Computed values

* TiS3 [No. 11]: HSE06+D3 average volume per atom 18.5 A^3/atom [observed: volume = 18.12 Å³/atom (293 K, diffraction)]